Calculated properties

- rock-salt titanium carbide: rev-vdW-DF2 volume 10 Å³ per atom; vs experiment: volume = 10.13 Å³/atom (diffraction)